Computed values

## ScRh3 [Pm-3m]
rev-vdW-DF2 results
volume per atom: 14.8 Å³/atom
lab value: volume 14.93 Å³/atom (diffraction)

## lithium azide (LiN₃) [C2/m]
DFT-LDA results
ΔHf: -0.40 eV/atom
lab value: formation enthalpy 2.6 kcal/mol (298 K)

## Nb5Ga3 [I4/mcm]
AM05 results
volume per atom: 16.4 Å³/atom
lab value: volume 16.78 Å³/atom (diffraction)

## full-Heusler Ru₂VSi
r²SCAN results
atomization energy per atom: 6.11 eV/atom

## ErBiW₂O₉ [Pnma], at the r2SCAN geometry
r2SCAN with independent particles and HSE06's gap, where absorption reaches 1 per μm results
remark: by direct transitions alone, 0.30 eV above the indirect gap; 4f levels left out
calculated opt. band gap: 4.49 eV

## hexagonal cadmium monosulfide
r2SCAN+rVV10 results
remark: without LO-TO splitting
highest Γ-point phonon frequency: 300 cm^-1
lab value: CdS (F-43m): highest zone-centre phonon 246 cm⁻¹ (film, 4.1 nm, 100 K, in situ resonant Raman)

## defect chalcopyrite cadmium gallium sulfide [I4̄]
vdW-DF3-opt2 results
length of lattice vector a: 5.539 Å
c-axis lattice parameter: 10.240 Å
lab value: a = 5.577, c = 10.08 Å (defect chalcopyrite, 298 K)

## NaLiHSiB3O8 [P21/c]
r2SCANh results
bulk modulus B: 58 GPa

## Gd2O3 [Ia-3], on the r2SCAN structure
r2SCAN with independent particles and HSE06's gap, where absorption reaches 1 per μm results
calculated opt. band gap: 5.36 eV
lab value: band gap 5.4 eV (at an unstated temperature)

## TiMn₂ [P6₃/mmc]
HSE06+D3 results
volume per atom: 15.7 Å³/atom
lab value: volume 13.38 Å³/atom (diffraction)

## RuGa₂ [Fddd]
B3LYP results
ΔHf: -0.42 eV/atom
lab value: formation enthalpy -123 kJ/mol (powder, high-temperature direct synthesis calorimetry)

## cubic zinc telluride
PBE0 results
elastic modulus C33: 69.6 GPa
elastic modulus C44: 32.5 GPa
elastic modulus C66: 32.5 GPa
lab value: C44 31.1 GPa (cubic, single crystal, 298 K)

## orthorhombic europic fluoride
r2SCAN+rVV10 results
volume per atom: 12.6 Å³/atom
lab value: volume 12.74 Å³/atom (diffraction)

## CuAs2O4 [P42/mbc]
PBEsol, harmonic, on the crystal relaxed again in that results
highest Γ phonon frequency (with NAC): 750 cm^-1

## MgCu2-type ZrFe₂
vdW-DF2 results
ΔHf: -0.28 eV/atom
lab value: formation enthalpy -75 kJ/mol

## lithium zinc nitride (LiZnN) [F4̄3m]
HSE06+D3 results
calculated electronic band gap: 2.15 eV
lab value: band gap 1.91 eV (at an unstated temperature)

## Mn₇SiO₁₂ [I4₁/acd]
HSEsol results
ΔHf: -2.18 eV/atom
lab value: formation enthalpy -4261 kJ/mol (braunite, powder, 298.15 K, phase equilibrium with third-law analysis)

## BaCuB2O5 [C2]
GGA-PBE results
clamped-ion dielectric permittivity ε(∞): 3.96

## AlB2-type terbium diboride
vdW-DF2 results
ΔHf: -0.43 eV/atom

## C15 CaAl₂
RPBE results
rigidity modulus μ of the isotropic aggregate: 38.3 GPa
polycrystalline elastic modulus E: 92.5 GPa
effective isotropic Poisson ratio: 0.208
elastic modulus C11: 105 GPa
elastic modulus C12: 26.8 GPa
elastic modulus C13: 26.8 GPa
lab value: Young's modulus 85.5 GPa (nanoindentation), C11 97 GPa

## Li2In2GeS6 [Cc]
vdW-DF2 results
ΔHf: -0.85 eV/atom

## ZrSnS₃ [Pnma]
PET-MAD, harmonic, on a structure that the potential relaxed and DFT didn't results
remark: without LO-TO splitting
highest Γ-point phonon frequency: 335 cm^-1
lab value: highest zone-centre phonon 331.5 cm⁻¹ (single crystal, 5 K, Raman)

## penroseite (nickel diselenide)
optB86b-vdW results
length of lattice vector a: 5.904 Å
lab value: a = 5.96 Å (pyrite)

## zinc-blende aluminium arsenide [F4̄3m]
r2SCAN+rVV10 results
length of lattice vector a: 5.665 Å
lab value: a = 5.662 Å (sphalerite, 298 K)

## stannite-type copper zinc tin selenide
OFR2 results
volume per atom: 22.6 Å³/atom
lab value: volume 22.93 Å³/atom (diffraction)

## alpha-dysprosium
RPBE results
volume per atom: 33.4 Å³/atom
lab value: volume 31.52 Å³/atom (diffraction)

## awaruite (FeNi₃)
HSEsol results
bulk modulus B: 201 GPa

## Cs2CuNbSe4 [Fddd]
revTPSS results
ΔHf: -1.00 eV/atom

## Heusler Co₂TiAl
r²SCAN results
volume per atom: 12.3 Å³/atom

## cubic gallium monoarsenide, at the r2SCAN geometry
PBEsol-1/2 results
calculated smallest direct band-gap energy Eg,dir: 1.47 eV
lab value: band gap 1.42 eV (cubic, direct)

## EuGa₂Se₄ [Fddd]
BLYP results
length of lattice vector a: 13.216 Å
cell length b: 22.104 Å
c-axis lattice parameter: 22.415 Å
lab value: a = 12.736, b = 21.336, c = 21.579 Å (diffraction, on the paper's own axes)

## Mn₃Ta₂O₈ [I4₁/a]
revPBE results
length of lattice vector a: 11.567 Å
c-axis lattice parameter: 9.886 Å
lab value: a = 11.213, c = 9.772 Å (tetragonal anion-deficient fluorite-related, single crystal, 100 K, single-crystal XRD)